{"formula": "HfMoN2", "sg": "P-6m2", "case": "(11-20) surface, 7.2 Å film", "xc": "PBEsol", "E_vac − EF [eV]": 3.20}
{"formula": "Al2AsPO8", "sg": "I-4, #82", "case": "substitutional Hg on the Al site (Hg_{Al}), 1 of 4 replaced", "xc": "PBE+D3", "remark": "doubtful: it includes the strain energy of another functional's geometry", "ΔE_sub [eV]": 8.58}
{"formula": "SnPb2GeSi8", "sg": "Cm, #8", "xc": "MACE-MPA-0 (machine-learned potential)", "volume [Å3/atom]": 24.7}
{"formula": "Pt4Ag", "sg": "P-1, #2", "xc": "PET-OMat-S (machine-learned potential)", "volume [Å3/atom]": 15.9}
{"formula": "In3Ga2P3As2", "sg": "Imm2", "case": "(100) surface, 8.3 Å film", "xc": "PBE", "mean NN distance [Å]": 2.490, "film thickness (nucleus to nucleus) [Å]": 7.111, "separation of the closest pair of atoms [Å]": 2.354}
{"formula": "WRuN", "sg": "P4/nmm, #129", "case": "neutral W monovacancy (V_{W}), supercell of 24 atoms", "xc": "revTPSS", "density of electronic states g(E) within roughly 0.4 eV on either side of the Fermi level [states/eV per atom]": 0.519}
{"formula": "Ti2Pt2SiGe", "sg": "P-4m2, #115", "xc": "HSE06", "computed largest eigenvalue gap in the neighborhood of the Fermi level [eV]": 1.741, "computed energy gap between occupied and unoccupied states [eV]": 1.741}
{"formula": "Zr2Ta3 (0001) surface", "sg": "R-3m, #166", "case": "slab thickness = 14.6 Å", "xc": "PBE", "density of electronic states g(E) within roughly 0.2 eV on either side of the Fermi level [states/eV per atom]": 1.511}
{"formula": "Ru3Rh2NiAl6", "sg": "C2/m, #12", "xc": "PBEsol", "density of electronic states g(E) within roughly 0.4 eV on either side of the Fermi level [states/eV per atom]": 0.258}
{"formula": "RbLaS2", "sg": "R-3m, #166", "case": "neutral Rb monovacancy (V_{Rb}), (0001) biaxial strain ε = -2%, 28-atom cell, relative to the pure elements", "xc": "SevenNet-0 (machine-learned potential)", "defect formation energy [eV]": 2.19}
{"formula": "PtTe2", "sg": "P-3m1", "case": "(10-10) surface, 14.0 Å film", "xc": "PBE", "computed energy band gap [eV]": 0.00, "observed": "PtTe2 (layered 1T, P-3m1): band gap = 0.5 eV (monolayer, scanning tunneling spectroscopy)"}
{"formula": "Cd2SSe (11-20) surface", "sg": "R3m, #160", "case": "slab thickness = 8.4 Å", "xc": "HSE06@PBE", "computed smallest valence-to-conduction band gap at the same k-point [eV]": 2.355}
{"formula": "zinc-blende CuCl", "sg": "F-43m", "xc": "r2SCAN", "ΔHf [eV/atom]": -0.55, "observed": "formation enthalpy = -0.7112 eV/atom"}
{"formula": "NiCu6", "sg": "C2/m, #12", "xc": "SevenNet-l3i5 (machine-learned potential)", "ΔHf [eV/atom]": 0.00}
{"formula": "InAlO3", "sg": "P63/mmc", "case": "(10-10) surface, 5.6 Å film", "xc": "HSE06@PBE", "computed smallest valence-to-conduction band gap at the same k-point [eV]": 3.181}
{"formula": "BiSbTe3", "case": "neutral antisite Te on the Bi sublattice (Te_{Bi}) in a sheet, relative to the pure elements, supercell of 35 atoms", "xc": "PET-OMat-S+D3(BJ) (machine-learned potential)", "defect formation energy [eV]": 1.00}